Computed values

orthorhombic PbCd₄Se₅ (Imm2) by DD-RSH-CAM+SOC → theoretical band gap Eg 2.1 eV
cubic TiRh₇ (Fm-3m), +2% biaxial strain parallel to (001) by PET-MAD-S 1.6 (machine-learned potential) → E_strain 11.63 meV atom⁻¹, half-trace of the in-plane stress tensor (compression negative) 6.522 GPa
ZrTi2Os3 (P-3m1) by r2SCAN meta-GGA → theoretical band gap Eg 0.0 eV
orthorhombic strontium zirconium oxide (Pnma), -1% biaxial strain parallel to (001) by rigid-ion Morse (force field) → E_strain 2.619 meV atom⁻¹, half-trace of the in-plane stress tensor (compression negative) -3.026 GPa
2H-carborundum (P6₃mc), +2.4% uniaxial deformation along [1-100] by DFT (PBEsol) → E_strain 8.470 meV atom⁻¹, uniaxial stress σ (positive in tension) 11.10 GPa
Ca4Sc6O13 (I-43m) by DFT (PBEsol) → ε(0) 7
InAl5As3Sb3 (P3m1), -1.5% biaxial strain in the (11-20) plane, other dimensions held by PET-OMAD-S (machine-learned potential) → lowest zone-centre optic mode frequency (negative when imaginary) 30.58 cm-1
rhombohedral ruthenium monoaluminide (R-3m) by AM05 → theoretical band gap Eg 0.0 eV [experiment: RuAl (Pm-3m): band gap 0 eV (metallic, no gap)]
orthorhombic In₄AlP₄Bi (Imm2) by DFT (PBEsol) → lowest zone-centre optic mode frequency (negative when imaginary) 18.79 cm-1
zincblende zinc(II) oxide, +1.5% uniaxial deformation along [001] by HSE12s → theoretical band gap Eg 2.8 eV [experiment: unstrained ZnO (zinc blende, F-43m): band gap 3.27 eV]
triclinic LaPdO₄ (P-1) by r2SCAN meta-GGA → cell volume per atom 14 Å³/atom
monoclinic Sr₂Ca₂Cd₂P₂BiSb (Cm) by DFT (PBEsol) → lowest zone-centre optic mode frequency (negative when imaginary) 39.69 cm-1